WNbSi2 in P4mm by AM05 → density of states within about 0.2 eV of the Fermi level 0.418 states/eV per atom, mean Fermi velocity 4.143 10⁵ m/s
orthorhombic NaMg₂InSe₂S₂ in Fmm2 by DD-PBE0 → computed band gap 3.72 eV
tetragonal YScCuAg in P4mm, constrained to the YScAuAg lattice by GGA-PBEsol → resistivity times mean free path, ρλ (in the basal plane) 12.00 10⁻¹⁶ Ω m², resistivity times mean free path, ρλ (along c) 20.14 10⁻¹⁶ Ω m²
orthorhombic Zr₄PdAu in Cmmm by HSE (remark: without LO-TO splitting) → highest zone-center phonon frequency 231 cm⁻¹
rhombohedral PbSnO₃ in R3̄, pressurized to 3 GPa by DFT-LDA → computed smallest direct gap 2.928 eV [experiment: PbSnO3 (Fd-3m) at ambient pressure: band gap = 2.8 eV (powder, UV-vis diffuse reflectance)]
half-Heusler VRuSb by PET-OMat-S (machine-learned potential) → formation energy -0.20 eV per atom
trigonal BaMgCu₂P₂ in P3̄m1, +0.5% biaxial strain parallel to (112̄0) by r²SCAN (remark: without LO-TO splitting) → highest zone-center phonon frequency 270 cm⁻¹
monoclinic RbC₂O₂ in C2/m by DFT-LDA (remark: doubtful: it relaxed to a cell whose proportions differ from the given one's by over 8%) → volume 15.0 Å³ per atom
trigonal K₃Cl₂Br in P3̄m1 by r²SCAN (remark: without LO-TO splitting) → highest zone-center phonon frequency 180 cm⁻¹
AuInSe2 in C2 by GGA-PBEsol → transverse speed of sound in a polycrystal 1.125 km/s, elastic Debye temperature 127.8 K
trigonal TeP₂O₆F₂ in P3̄, +1% biaxial strain parallel to (0001) by SevenNet-0+D3(BJ) (machine-learned potential) → lowest optical phonon at the zone centre (negative if imaginary) -68.03 cm⁻¹
tetragonal KBiNb₂O₆ in P4mm by r²SCAN → density 6.543 g/cm³, mean distance to the nearest neighbour 2.134 Å, lattice constant a 5.795 Å, lattice constant c 4.005 Å, mean distance from the Nb site to its 5 nearest neighbours 2.032 Å
rhombohedral Pb₃Mg₂S₃Se₂ in R3m by HSE → volume 24.0 Å³ per atom
monoclinic PdAu₄Sn in C2/m, +2.25% biaxial strain parallel to (010) by HSE → volume 18.0 Å³ per atom
BeZnTeS in Pm by DFT-LDA (remark: doubtful: it includes the strain energy of another functional's geometry) → energy of mixing from BeZnTe2 and BeZnS2 in the Pmn21 structure 81.65 meV/atom
orthorhombic Ca₂Pd₂Cu in Immm by SCAN+rVV10 (remark: doubtful: it includes the strain energy of another functional's geometry) → formation energy -0.59 eV per atom
hexagonal YCuSn in P6₃mc by r²SCAN-L → formation energy -0.63 eV per atom
BeCN2 in I-42d by r²SCAN → static dielectric constant 6.5
monoclinic Na₂ZnGeSeS₃ in Cm, constrained to the Na₂ZnSnSeS₃ lattice by HSE → computed smallest direct gap 2.228 eV
trigonal In₃AlN₃Sb in P3m1 by WC → density of states within about 0.2 eV of the Fermi level 0.116 states/eV per atom
tetragonal K₂TeCl₄ in I4/mmm by rSCAN → volume 30.7 Å³ per atom
TiIrZnAl in F-43m by CAM-B3LYP → computed band gap 2.83 eV
InAl3PSb3 in R3m by OFR2 → volume 27.9 Å³ per atom
tetragonal ordered Sr₀.₂₅Ca₀.₇₅S in P4/mmm, uniaxial [110] strain of -0.75% by r²SCAN (remark: without LO-TO splitting) → highest zone-center phonon frequency 290 cm⁻¹